First-principles data

Ca4SiTe2 (space group Cc, No. 9) was studied in HSE06, where its calculated bandgap energy equals 1.38 eV. ordered Ba2Mg0.5Zn0.5TeO6 (space group R-3m, No. 166) was studied in HSE06, where its calculated Eg (with SOC) equals 3.27 eV. Within r2SCAN+rVV10, NbTaO5 (space group Cm, No. 8) is found to have a B0 of 194 GPa. Nd4Si2PO8Cl (space group P21/m) was studied in r2SCAN, where its ρ equals 5.58 g/cc and its decomposition energy ΔEd (compound minus competing phases) equals 37 meV atom⁻¹. Within r2SCAN, Mo3C2 (space group Pnma, No. 62) is found to have a B0 of 330 GPa. Within r2SCAN+rVV10, GeSeS (space group P21/c, No. 14) is found to have a rigidity modulus of 8 GPa and a modulus of elasticity of 22 GPa. Sr18Zn35Si3P34 (space group P3m1) was studied in LAK, where its E_form equals -0.79 eV per atom. Sr15AcBiCr15O64 (space group P-4) was studied in HSE06, where its calculated bandgap energy equals 3.26 eV. Hf2SbN2 (space group Fddd, No. 70) was studied in HSE06, where its calculated bandgap energy equals 0.00 eV. NiCoTe4 (space group P2/m) was studied in r2SCAN, where its net magnetization equals 0.29 Bohr magnetons per atom. Within r2SCAN, SnAs2O7 (space group P21/c) is found to have an E_form of -1.46 eV per atom. Within G₀W₀@r2SCAN, with the vacuum from r2SCAN, MgY2GeO6 (110) (space group Pmc21, No. 26) is found to have a depth of the G0W0 conduction band minimum below the vacuum level at the most stable surface of 2.52 eV and a G0W0 ionization potential of the most stable surface of 7.66 eV. Rh2W3SiC (211) (space group Fd-3m, No. 227) was studied in r2SCAN, where its surface energy γ equals 2.50 J/m². Within r2SCAN+rVV10, BiTe (space group P-3m1, No. 164) is found to have a rigidity modulus of 19 GPa and a modulus of elasticity of 48 GPa. WSc2O6 (space group P42/mnm, No. 136) was studied in HSE06, where its calculated bandgap energy equals 3.95 eV. Within r2SCAN+rVV10, Pt2NiAl (space group P4/mmm) is found to have a volume of 13.4 Å3/atom. LuAsO4 (space group I41/amd, No. 141) was studied in HSE06, where its net magnetization equals 0.00 Bohr magnetons per atom. Within r2SCAN, β-Ca2SiO4 is found to have a ρ of 3.33 g/cc, a decomposition energy ΔEd (compound minus competing phases) of 14 meV atom⁻¹ and an atomisation energy per atom of 6.20 eV per atom. Experimentally, it has a density of 3.326 g/cm³ (β (larnite), single crystal, single-crystal diffraction). Within r2SCAN, Lu2BaSe4 (space group Cmcm, No. 63) is found to have a volume of 28.1 Å3/atom. When Lu2BaSe4 (Pnma) is measured, the volume is 27.54 Å³/atom (293 K, diffraction). Within r2SCAN, AlCoFe14 (001) (space group Cmmm, No. 65) (remark: on the Fe side of (001), next to Fe) is found to have an activation barrier Ea for NH3(ads) dissociation calculated with the r2SCAN functional of 0.73 eV, a dissociative adsorption barrier of gas-phase NH3 (r2SCAN) of 0.10 eV, a DFT-r2SCAN energy of side-by-side NH3 dissociation products of -1.36 eV and an energy of the NH3 dissociation transition state with the r2SCAN functional of 0.1 eV. Hf2Tl2O5 (space group P-1, No. 2) was studied in HSE06, where its calculated bandgap energy equals 2.26 eV. Within r2SCAN, Pd17Se2 (space group Amm2, No. 38) is found to have a volume of 16.2 Å3/atom. ordered Hg0.75Zn0.25Te (space group I-42m, No. 121) was studied in r2SCAN+rVV10, where its elongation of the equilibrium crystal shape equals 1, its flatness of the equilibrium crystal shape equals 1.19, its proportion of the equilibrium particle surface occupied by the dominant facet type equals 50 %, its mean specific surface energy of the Wulff polyhedron equals 0.29 J/m², its formation energy of a 5 nm nanoparticle equals -0.174 eV per atom and its Wadell sphericity of the Wulff polyhedron equals 0.91. Na3Nb3MoO12 (space group R-3) was studied in r2SCAN, where its net magnetization equals 0.00 Bohr magnetons per atom. chalcopyrite AlCuTe2 was studied in r2SCAN, where its ρ equals 5.23 g/cc, its decomposition energy ΔEd (compound minus competing phases) equals -37 meV atom⁻¹ and its atomisation energy per atom equals 3.43 eV per atom. When it is measured, the density is 5.5 g/cm³ (chalcopyrite). Au2TaTi2N2 (0001) (space group P63/mmc, No. 194) was studied in r2SCAN, where its surface energy γ equals 0.99 J/m². Within r2SCAN, the (101) surface of Hf7ZrO16 (space group I-4m2) is found to have a surface energy γ of 1.36 J/m². Within r2SCAN+U, at the ground state's structure, YAG (Y3Al5O12) (space group Ia-3d) is found to have an estimated EC − E_5d(Ce³⁺) of 0.67 eV. Within r2SCAN, Na2CdOsN4 (space group I-42m) is found to have a rigidity modulus of 26 GPa and a modulus of elasticity of 69 GPa. Within r2SCAN, Au3NiCa4 (space group Cm, No. 8) is found to have an E_form of -0.64 eV per atom. Within r2SCAN, VCrMgO4 (space group Imma, No. 74) is found to have a maximum atomic magnetic moment μ_max of 2.40 μ_B, a μ_0M_s of 0.16 T and a lowest energy among non-FM spin configurations, referenced to FM of -51 meV per magnetic atom. AcBi12Sc11O36 (space group P1) was studied in r2SCANh, where its calculated bandgap energy equals 3.49 eV.